At the PBE level, a neutral vacancy on the Si sublattice (site 9 of 11) in monoclinic GeSi11 (Cm) (36-atom supercell) shows an average outward movement of the atoms coordinating the defect site of -0.146 Å and a largest displacement magnitude among host-lattice atoms of 0.209 Å.
According to MEAM (force field), the (110) facet of tetragonal Mn-Fe-Ni compound Mn2FeNi (P4/mmm) (4.0 Å thick film) has a surface energy of 1.48 J/m2.
At the HSE06 level, the (001) surface of rock-salt SnSe (Fm-3m) (6.0 Å film) shows a calculated E_g of 1.47 eV. As measured, bulk SnSe (Pnma) has a band gap of 0.88 eV (polycrystal, 95% dense, UV-Vis-NIR reflectance).
According to AM05, cubic O3SeZn4 (P-43m) has a mixing enthalpy with respect to F-43m ZnSe and F-43m ZnO of 141.4 meV/atom.
According to rev-vdW-DF2, a neutral vacancy on the Ti sublattice in orthorhombic ordered Hf0.5Ti0.5Si2 (Amm2) (relative to the pure elements, supercell of 30 atoms) (remark: doubtful: it includes the strain energy of another functional's geometry) has a defect formation enthalpy ΔH_f of 2.61 eV.
According to PBEsol, the (11-20) facet of trigonal Sr-Mg-Bi compound SrMg2Bi2 (P-3m1) (4.8 Å thick film) has a surface energy of 0.53 J/m2.
At the PBEsol level, a (0001) slab of Ti (thickness of about 14 Å, with substitution of the outermost Ti by Ag) shows a density of states within about 0.2 eV of the Fermi energy of 1.010 states/eV per atom.
According to RPBE, zinc-blende CdTe (F-43m) has a Voigt–Reuss–Hill shear modulus of 12.93 GPa, an E_VRH of 34.02 GPa, a second-order elastic constant C11 of 41.64 GPa, a second-order elastic constant C12 of 25.35 GPa, a second-order elastic constant C44 of 17.62 GPa and a ν_VRH of 0.316. Experiment gives CdTe (F-43m) a shear modulus of 14.2 GPa, a Young's modulus of 38.4 GPa, a C11 of 53.3 GPa (cubic, single crystal, 300 K, ultrasonic or resonance frequency), a C12 of 36.9 GPa (300 K), a C44 of 20.18 GPa (zinc blende, 298 K) and a Poisson's ratio of 0.4.
At the PBE level, monoclinic strontium magnesium oxide SrMgO4 (P2_1/c) shows a conduction-band effective mass of 1.19 m₀.
According to r²SCAN, monoclinic ordered Si1.5Ge0.5C (P2_1) has a lattice parameter a of 3.288 Å, a cell length b of 5.543 Å and a c of 8.884 Å.
At the PBE0@PBE level, the (001) facet of monoclinic yttrium niobium oxide YNbO4 (P2_1) (15.8 Å thick film) shows a calculated E_g^dir of 4.738 eV. As measured, bulk YNbO4 (C2/c) has a band gap of 4.1 eV (powder, absorption edge and luminescence excitation).
At the LDA level, a neutral S antisite on the Se site in orthorhombic ordered CdS0.5Se0.5 (Pmn2_1) (32-atom supercell) shows an average outward movement of the atoms coordinating the defect site of -0.088 Å and a largest displacement magnitude among host-lattice atoms of 0.090 Å.